rock-salt barium monoselenide in Fm-3m was studied in SCAN, where its theoretical electronic band gap equals 2.3 eV. As measured, it has a band gap of 3.58 eV. Within GFN1-xTB (tight binding), BN in P-6m2 (+3% biaxial strain in the (0001) plane, other dimensions held) is found to have a theoretical electronic band gap of 3.7 eV. In the lab, unstrained BN (P-6m2) shows an optical gap of 6.04 eV (deep-UV cryogenic micro-photoluminescence of the exciton). tetragonal In3GaN4 in P-4m2 was studied in r²SCAN, where its theoretical electronic band gap equals 0.2 eV. tetragonal PbTiS3 in P4mm was studied in LAK, where its theoretical electronic band gap equals 0.6 eV.